Computed values

Formula, Space group, Case, experimental value, Method, Remark, Result
Ru2NiSi2, I4mm, -, -, v2-sregTM, "doubtful: the average over energy may be far from the value at the Fermi level itself, and can even change the other way", density of states N(E) averaged over approximately E_F ± 0.2 eV 0.770 states/eV per atom
Al3 As4 In2 P1, #44, (001)-plane biaxial strain: +2%, -, PBEsol, -, "energy difference ΔE with respect to the unstrained lattice 5.523 meV atom⁻¹; average in-plane normal stress (+ tensile, − compressive) 1.792 GPa"
Co1 Pt3, #12, FM configuration, "Co1 Pt3 (Pm-3m): ordered moment 1.64 μB (for Co, polarized neutron diffraction)", SOGGA11, -, density of states N(E) averaged over approximately E_F ± 0.4 eV 1.259 states/eV per atom; spin polarization P close to the Fermi level -28.43 %; maximum local spin moment 1.993 Bohr magnetons
Fe3 Sn4, #12, at a pressure of 4.5 GPa, -, PBEsol, -, density of states N(E) averaged over approximately E_F ± 0.4 eV 0.699 states/eV per atom; maximum local spin moment 1.998 Bohr magnetons
Ag5 Bi1 O5, #12, (001)-plane biaxial strain: +0.8%, -, r2SCAN, -, "density of states N(E) averaged over approximately E_F ± 0.4 eV 0.344 states/eV per atom; energy difference ΔE with respect to the unstrained lattice 0.611 meV atom⁻¹; average in-plane normal stress (+ tensile, − compressive) 0.957 GPa"
KNa5As2, Immm, -, -, MACE-MPA-0 (machine-learned potential), without LO-TO splitting, ω_max(Γ) 241 cm⁻¹
NiAs-type IrSn, -, at a pressure of 6 GPa, -, sX-LDA, -, density of states N(E) averaged over approximately E_F ± 0.2 eV 0.288 states/eV per atom; average band velocity magnitude at E_F 9.970 10⁵ m/s
Ag1 Bi2 Hg1 Sr2, #156, (0001)-plane biaxial strain: -0.75%, -, HSE06, -, theoretical band gap 0.00 eV
Pt1 W8, #139, at a pressure of 12 GPa, -, EAM (force field), -, volume per atom 15.4 Å³/atom
As2 Fe1 Pd1 Sr1, #22, -, -, r2SCAN, -, net magnetic moment μ 0.00 Bohr magnetons per atom
Pt1 Sn1 Zn1, #216, -, -, HSE06, -, "elastic modulus C44 31.03 GPa; Poisson's ratio (Hill) 0.398; speed of sound (longitudinal, polycrystalline) 3.783 km s⁻¹; isotropic aggregate V_S 1.559 km s⁻¹; Debye temperature from elastic constants 194.8 K"
Fe5 Nb4 Sc1, #123, -1.2% uniaxial strain parallel to [100], -, PBEsol, -, c-axis length 15.31 Å; density 8.308 g/cm^3; mean distance to the closest neighbouring atom 2.603 Å; minimum first-shell coordination distance d_min of Nb 2.554 Å; distance from niobium to the furthest atom in its first coordination sphere 2.623 Å; mean transverse strain ε_trans 0.404 %
As2 O6 Ra1, #162, -, -, MS-PBEl, -, theoretical band gap 3.45 eV
Ga6O, R-3m, -, -, PBEsol, without LO-TO splitting, ω_max(Γ) 572 cm⁻¹
Ir1 Pu2, #189, -, -, PBEsol, -, density of states N(E) averaged over approximately E_F ± 0.2 eV 3.572 states/eV per atom; spin polarization P close to the Fermi level 84.89 %; maximum local spin moment 5.075 Bohr magnetons
D03 triiron aluminide, -, -1.2% uniaxial strain parallel to [111], "unstrained Fe3Al (Fm-3m): band gap 0 eV (metallic, no gap)", r2SCAN, -, theoretical band gap 0.00 eV